Computed values

Formula, Symmetry, Case, Functional, Remark, Result, expt.
Sc₂CF₂, "P3̄m1, No. 164", -, r²SCAN+rVV10, -, density 3.824 g/cm³; mean distance to the nearest neighbour 2.210 Å; lattice constant a 3.302 Å; mean distance from the Sc site to its 6 nearest neighbours 2.238 Å, -
Mo₂NbSiC₄, "P3m1, No. 156", ordered P3m1 structure with 10% unlike-atom pairs, r²SCAN, -, density 5.977 g/cm³; mean distance to the nearest neighbour 1.976 Å; lattice constant a 3.215 Å, -
Co6BGa2, P-62m, spins alternating (0001) planes, PBEsol, -, density 8.940 g/cm³; mean distance to the nearest neighbour 2.228 Å, -
GdNiIn4Ge2, R-3m, -, PBEsol, -, density 7.758 g/cm³; mean distance to the nearest neighbour 2.710 Å; lattice constant a 4.343 Å; lattice constant c 32.25 Å; mean distance from the In site to its first shell of neighbours 2.865 Å, -
Mn₄Pt₃, "R3, No. 146", -, r²SCAN, not the ground state, density 12.56 g/cm³; mean distance to the nearest neighbour 2.704 Å; lattice constant a 7.331 Å; lattice constant c 6.863 Å; mean distance from the Mn site to its 12 nearest neighbours 2.791 Å, -
SrCd2F6, C2/m, -, r²SCAN, -, density 4.555 g/cm³; mean distance to the nearest neighbour 2.226 Å; lattice constant a 11.52 Å; lattice constant b 4.186 Å; lattice constant c 7.591 Å; β of the conventional cell 121.9 °, -
Cu₃Ni₄LuO₁₂, "Im3̄, No. 204", -, r²SCAN, -, density 7.285 g/cm³; mean distance to the nearest neighbour 1.907 Å; lattice constant a 7.122 Å; mean distance from the Ni site to its 6 nearest neighbours 1.900 Å, -
BiCdBaCl, "P4/nmm, No. 129", -, PBEsol, -, density 6.865 g/cm³; mean distance to the nearest neighbour 3.046 Å; lattice constant a 4.824 Å; lattice constant c 10.27 Å; mean distance from the Cl site to its 4 nearest neighbours 3.068 Å, -
ScYGe, "I4/mmm, No. 139", -, r²SCAN, -, density 4.915 g/cm³; mean distance to the nearest neighbour 2.945 Å; lattice constant a 4.245 Å; lattice constant c 15.48 Å; mean distance from the Sc site to its 8 nearest neighbours 2.958 Å, -
Pb₂Hg₂MgTe₅, "Imm2, No. 44", -, HSE06, -, density 6.200 g/cm³; mean distance to the nearest neighbour 2.924 Å; lattice constant a 4.731 Å; lattice constant b 4.735 Å; lattice constant c 35.34 Å; mean distance from the Pb site to its 4 nearest neighbours 3.132 Å, -
GaCu₂Ti, "Fm3̄m, No. 225", -, r²SCAN, -, density 7.648 g/cm³; mean distance to the nearest neighbour 2.584 Å; lattice constant a 5.967 Å; mean distance from the Cu site to its 8 nearest neighbours 2.584 Å, -
PdNi₂Ta, "Pmmn, No. 59", -, r²SCAN, -, density 12.77 g/cm³; mean distance to the nearest neighbour 2.587 Å; lattice constant a 4.350 Å; lattice constant b 5.307 Å; lattice constant c 4.560 Å; mean distance from the Ni site to its 12 nearest neighbours 2.645 Å, -
brannerite-type ZnV2O6, C2/m, -, PBEsol, -, density 4.476 g/cm³; mean distance to the nearest neighbour 1.746 Å; lattice constant a 9.248 Å; lattice constant b 3.491 Å; lattice constant c 6.546 Å; β of the conventional cell 112.4 °, "a = 9.265, b = 3.524, c = 6.589 Å (monoclinic ambient phase, 300 K, powder XRD, on the paper's own axes); ZnV2O6 (C2): density 4350 kg/m³"
Bi₂AlSr, "P4/mmm, No. 123", -, r²SCAN, -, density 7.473 g/cm³; mean distance to the nearest neighbour 3.452 Å; lattice constant a 4.969 Å; lattice constant c 4.793 Å; mean distance from the Al site to its 12 nearest neighbours 3.472 Å, -
CTe₂, "P4₂/mnm, No. 136", -, HSE06+D3, -, density 3.659 g/cm³; mean distance to the nearest neighbour 1.896 Å; lattice constant a 7.075 Å; lattice constant c 4.846 Å; mean distance from the Te site to its first shell of neighbours 1.896 Å, -
Sc₄PSeS₂, "Imma, No. 74", ordered Imma structure with 62% unlike-atom pairs, r²SCAN, -, density 3.910 g/cm³; mean distance to the nearest neighbour 2.621 Å; lattice constant a 7.494 Å; lattice constant b 10.65 Å; lattice constant c 7.535 Å, -
PtTi₃S₈, "P3̄m1, No. 164", -, HSE06+D3, -, density 4.231 g/cm³; mean distance to the nearest neighbour 2.400 Å; lattice constant a 3.428 Å; lattice constant c 22.96 Å; mean distance from the Ti site to its 6 nearest neighbours 2.416 Å, -
Hg₅SnS₃Te₃, "Cm, No. 8", -, PBEsol, -, density 9.072 g/cm³; mean distance to the nearest neighbour 2.764 Å; lattice constant a 21.30 Å; lattice constant b 4.042 Å; lattice constant c 7.224 Å; β of the conventional cell 109.6 °, -
MnCr₃O₈, "Cm, No. 8", -, r²SCAN, -, density 4.327 g/cm³; mean distance to the nearest neighbour 1.817 Å; lattice constant a 11.83 Å; lattice constant b 3.742 Å; lattice constant c 6.168 Å; β of the conventional cell 107.7 °, -
AsS, "P6₃mc, No. 186", -, r²SCAN+D3(BJ), -, density 3.687 g/cm³; mean distance to the nearest neighbour 2.227 Å; lattice constant a 4.664 Å; lattice constant c 5.115 Å; shortest distance from As to another atom 2.227 Å, "AsS (realgar, P21/c): density 3.56 g/cm³ (298 K)"
InWCa₂O₆, "Fm3̄m, No. 225", -, r²SCAN, -, density 6.008 g/cm³; mean distance to the nearest neighbour 2.140 Å; lattice constant a 8.067 Å; mean distance from the Ca site to its 12 nearest neighbours 2.853 Å, -
Al₅NbTi₆, "Cmmm, No. 65", -, r²SCAN, -, density 4.375 g/cm³; mean distance to the nearest neighbour 2.720 Å; lattice constant a 4.522 Å; lattice constant b 13.63 Å; lattice constant c 6.342 Å; mean distance from the Nb site to its 14 nearest neighbours 2.926 Å, -
ordered Al₀.₂₅Ga₀.₇₅N, "Amm2, No. 38", -, HSE06, -, density 5.223 g/cm³; mean distance to the nearest neighbour 1.902 Å; lattice constant a 3.161 Å; lattice constant b 7.716 Å; lattice constant c 7.618 Å; mean distance from the Ga site to its 4 nearest neighbours 1.945 Å, -
GaAl₂P₂As, "I4mm, No. 107", -, r²SCAN, -, density 4.244 g/cm³; mean distance to the nearest neighbour 2.536 Å; lattice constant a 3.628 Å; lattice constant c 15.49 Å; mean distance from the Al site to its 6 nearest neighbours 2.561 Å, -
Sn₈Ge₃Pb₅, "Pm, No. 6", -, r²SCAN, -, density 6.561 g/cm³; mean distance to the nearest neighbour 2.784 Å; lattice constant a 9.263 Å; lattice constant b 4.582 Å; lattice constant c 13.93 Å; β of the conventional cell 109.4 °, -
RuSr₃S₆, "R3̄c, No. 167", -, r²SCAN, -, density 4.094 g/cm³; mean distance to the nearest neighbour 2.550 Å; lattice constant a 11.62 Å; lattice constant c 11.58 Å; mean distance from the S site to its first shell of neighbours 2.390 Å, -
HgMnSSe, "P3m1, No. 156", -, PBEsol, not the ground state, density 6.099 g/cm³; mean distance to the nearest neighbour 2.445 Å; lattice constant a 4.146 Å; lattice constant c 6.705 Å; mean distance from the Mn site to its 4 nearest neighbours 2.480 Å, -
Cu2CdHfSe2Te2, Fmm2, -, r²SCAN, -, density 6.372 g/cm³; mean distance to the nearest neighbour 2.527 Å; lattice constant a 8.521 Å; lattice constant b 8.574 Å; lattice constant c 11.86 Å; mean distance from the Hf site to its 4 nearest neighbours 2.632 Å, -
Ti₂ZnFeO₆, "R3, No. 146", -, r²SCAN, -, density 5.017 g/cm³; mean distance to the nearest neighbour 1.920 Å; lattice constant a 5.101 Å; lattice constant c 13.79 Å; mean distance from the Ti site to its 6 nearest neighbours 1.986 Å, -
InGa₂P₂As, "Pmm2, No. 25", -, r²SCAN, -, density 4.744 g/cm³; mean distance to the nearest neighbour 2.424 Å; lattice constant a 3.996 Å; lattice constant b 4.004 Å; lattice constant c 17.12 Å; mean distance from the In site to its 4 nearest neighbours 2.547 Å, -
SnW₃Ta₂, "Cmmm, No. 65", -, r²SCAN, -, density 16.59 g/cm³; mean distance to the nearest neighbour 2.803 Å; lattice constant a 4.501 Å; lattice constant b 13.61 Å; lattice constant c 3.373 Å; mean distance from the Ta site to its 14 nearest neighbours 3.005 Å, -
TaNb₂C₂, "C2/c, No. 15", -, r²SCAN, -, density 9.944 g/cm³; mean distance to the nearest neighbour 2.148 Å; lattice constant a 5.454 Å; lattice constant b 9.359 Å; lattice constant c 5.452 Å; β of the conventional cell 110.3 °, -